Computed values

tetragonal Al3CuAs2S2 (space group #115) / PET-OMat-S (machine-learned potential) (remark: without LO-TO splitting) / highest optical phonon frequency at Γ 423 cm⁻¹
orthorhombic AlIr6Li5 (space group #71) / DFT-PBEsol (remark: without LO-TO splitting) / highest optical phonon frequency at Γ 562 cm⁻¹
orthorhombic AgCoRuV (space group #47) / DFT-PBEsol (remark: doubtful; without LO-TO splitting) / highest optical phonon frequency at Γ 258 cm⁻¹
rhombohedral rubidium azide (space group #166) / DFT (LDA) (remark: without LO-TO splitting) / highest optical phonon frequency at Γ 2180 cm⁻¹ [experiment: RbN3 (I4/mcm): highest zone-centre phonon = 2008 cm⁻¹ (infrared)]
cubic CsPCl6 (space group #216) / DFT-PBEsol (remark: without LO-TO splitting) / highest optical phonon frequency at Γ 437 cm⁻¹
tetragonal AlPt2Ti (space group #123), (001) biaxial strain, ε = -3% / rev-vdW-DF2 (remark: without LO-TO splitting) / highest optical phonon frequency at Γ 353 cm⁻¹
BaRhO6Br (space group P312) / DFT-PBEsol (remark: without LO-TO splitting) / highest optical phonon frequency at Γ 666 cm⁻¹
MgRuAl (space group Amm2) / PET-MAD-S 1.6 (machine-learned potential) (remark: without LO-TO splitting) / highest optical phonon frequency at Γ 423 cm⁻¹
tetragonal AgRb5O2Se (space group #123) / MACE-MPA-0 (machine-learned potential) (remark: without LO-TO splitting) / highest optical phonon frequency at Γ 524 cm⁻¹
orthorhombic ReLi3O4 (space group #44) / MACE-MPA-0+D3(BJ) (machine-learned potential) (remark: without LO-TO splitting) / highest optical phonon frequency at Γ 902 cm⁻¹
rhombohedral SrP2PtO6 (space group #166) / DFT-PBEsol (remark: without LO-TO splitting) / highest optical phonon frequency at Γ 853 cm⁻¹
orthorhombic InAuS2 (space group #33) / PET-OMat-S (machine-learned potential) (remark: without LO-TO splitting) / highest optical phonon frequency at Γ 350 cm⁻¹
orthorhombic nickel metavanadate (space group #65) / SevenNet-0 (machine-learned potential) (remark: without LO-TO splitting) / highest optical phonon frequency at Γ 743 cm⁻¹
rhombohedral GaRuH6 (space group #148) / DFT-PBEsol (remark: without LO-TO splitting) / highest optical phonon frequency at Γ 1830 cm⁻¹
monoclinic Sn4Ag2Pd (space group #12) / DFT-HSE06 (remark: without LO-TO splitting) / highest optical phonon frequency at Γ 185 cm⁻¹
tetragonal RhRuTi6 (space group #139) / PET-OMat-S (machine-learned potential) (remark: without LO-TO splitting) / highest optical phonon frequency at Γ 271 cm⁻¹
HgMoO4 (space group P2/c) / PET-OMat-S (machine-learned potential) (remark: without LO-TO splitting) / highest optical phonon frequency at Γ 778 cm⁻¹
rhombohedral Fe3Pt2Pd3 (space group #166) / EAM (force field) (remark: not the ground state; without LO-TO splitting) / highest optical phonon frequency at Γ 259 cm⁻¹
TePCl (space group P3m1) / rev-vdW-DF2 (remark: without LO-TO splitting) / highest optical phonon frequency at Γ 343 cm⁻¹
rhombohedral Cu6Ni (space group #148) / EAM (force field) (remark: without LO-TO splitting) / highest optical phonon frequency at Γ 261 cm⁻¹
rhombohedral Ru12LaB6 (space group #166) / DFT-PBEsol (remark: without LO-TO splitting) / highest optical phonon frequency at Γ 624 cm⁻¹
trigonal Sn2InAuCu (space group #156) / DFT-PBEsol (remark: without LO-TO splitting) / highest optical phonon frequency at Γ 188 cm⁻¹
triclinic C4H6Cl10Si4 (space group #2), at 4 GPa / PET-OMAD-S+D3(BJ) (machine-learned potential) (remark: without LO-TO splitting) / highest optical phonon frequency at Γ 3020 cm⁻¹
rhombohedral Ni3CoGeSi3 (space group #146) / DFT-PBEsol (remark: without LO-TO splitting) / highest optical phonon frequency at Γ 384 cm⁻¹
orthorhombic Al4Cu2Rh (space group #65) / DFT-HSE06 (remark: without LO-TO splitting) / highest optical phonon frequency at Γ 370 cm⁻¹
orthorhombic NiPtFe3Ti (space group #38) / MACE-MPA-0 (machine-learned potential) (remark: without LO-TO splitting) / highest optical phonon frequency at Γ 272 cm⁻¹
monoclinic AgPdF4 (space group #12) / DFT-PBEsol (remark: without LO-TO splitting) / highest optical phonon frequency at Γ 514 cm⁻¹
rhombohedral Sn4HgSe5 (space group #166) / PET-OMat-S (machine-learned potential) (remark: without LO-TO splitting) / highest optical phonon frequency at Γ 144 cm⁻¹
rhombohedral Ba2NCl (space group #166) / PET-OMat-S (machine-learned potential) (remark: without LO-TO splitting) / highest optical phonon frequency at Γ 321 cm⁻¹
Ba2GaNbO6 (space group P4/mmm), -1.6% uniaxial strain along [100] / DFT-r2SCAN (remark: without LO-TO splitting) / highest optical phonon frequency at Γ 681 cm⁻¹
tetragonal Au5Ag3Nb4 (space group #107) / MACE-MPA-0 (machine-learned potential) (remark: without LO-TO splitting) / highest optical phonon frequency at Γ 195 cm⁻¹
trigonal VMg2O3 (space group #164) / PET-OMat-S (machine-learned potential) (remark: doubtful: it relaxed to a cell whose proportions differ from the given one's by over 8%; without LO-TO splitting) / highest optical phonon frequency at Γ 590 cm⁻¹